Calculated properties

## Co₂FeSi [Fm3̄m]
SOGGA results
density of states within about 0.4 eV of the Fermi energy: 1.113 states/eV per atom
spin polarisation of the electronic states near the Fermi level: -66.67 %
largest on-site spin moment: 2.714 μB
experiment: ordered moment 2.6 μB (L2_1 full Heusler, for Fe, 300 K, XMCD at L2)

## Zr3AgZn2 [P4/mmm], neutral Zr vacancy (8-fold site), 24-atom cell, from the pure elements
PBEsol results
energy of formation: 1.93 eV

## Ag₂AuIn [Imm2]
r²SCAN results
remark: doubtful
density of states within about 0.4 eV of the Fermi energy: 0.286 states/eV per atom

## anatase TiO2 [I41/amd]
r²SCAN results
atomic volume: 11.5 Å³/atom
experiment: volume 11.17 Å³/atom (diffraction)

## CaZnGa₃ [I4mm]
PET-MAD-S 1.6 (machine-learned potential) results
elastic stiffness coefficient c44: 34.45 GPa
ν_VRH: 0.249
longitudinal sound velocity vl (polycrystalline): 4.382 km/s
S-wave velocity of the polycrystalline material: 2.535 km/s
θD^el: 312.9 K

## La₂Ir₃CoSi₄ [P4̄m2], substitutional Ba impurity at the La site, 1 of 6 replaced
PBEsol results
remark: doubtful: it relaxed to a cell whose proportions differ from the given one's by over 8%
density of states within about 0.4 eV of the Fermi energy: 0.518 states/eV per atom

## IrCuB [Fdd2]
HSE06 results
density of states within about 0.4 eV of the Fermi energy: 0.142 states/eV per atom

## Fe₅Ni₇ [C2/m], (100) face, 5.3 Å thick layer
PBEsol+DMFT results
largest local d moment surviving at long times in the paramagnet: 2.700 μB
maximum short-time (τ = 0) d-shell moment: 2.856 μB

## Ba₂Zr₃O₈ [C2/m], neutral Li interstitial, 26-atom supercell, referenced to the pure elements
AM05 results
remark: doubtful: it includes the strain energy of another functional's geometry
energy of formation: 0.99 eV

## InAl₃PAs₃ [P3m1], (112̄0) face, 8.1 Å thick layer
r²SCAN+D3(BJ) results
valence band maximum below the vacuum level: 5.64 eV

## Ni₃Cu₂ [R3̄m], (101̄1) face, 6.4 Å thick layer
PBEsol results
density of states within about 0.2 eV of the Fermi energy: 1.249 states/eV per atom
spin polarisation of the electronic states near the Fermi level: -70.27 %
largest on-site spin moment: 0.713 μB

## Ta₃W₂Mo [Pm], neutral Ta vacancy (next to 5 Ta and 3 W), 36-atom supercell
PBEsol results
density of states within about 0.4 eV of the Fermi energy: 0.747 states/eV per atom

## Au₄C₆Se₅S [P1]
PBEsol results
mean shortest distance from Se to any other atom: 1.927 Å

## Rh₄CuZnGa₂ [P4/mmm], neutral Zn on the Rh site, 32-atom supercell
HSE12 results
density of states within about 0.4 eV of the Fermi energy: 0.263 states/eV per atom

## Sc₃SiSe [P2₁/m], (100) face, 14.9 Å thick layer
r²SCAN+rVV10 results
calculated band-gap energy: 0.00 eV

## Ti₃NbN [Pm3̄m], neutral Nb self-interstitial, 35-atom supercell, referenced to the pure elements
r²SCAN+D3(BJ)+SOC results
energy of formation: 4.96 eV